DFT results

[PBEsol] tetragonal CsO2: volume = 22.3 Å³ per atom; vs experiment: volume 24.55 Å³/atom (diffraction)
[WC] Sc3PbC in Pm-3m, #221: volume = 18.4 Å³ per atom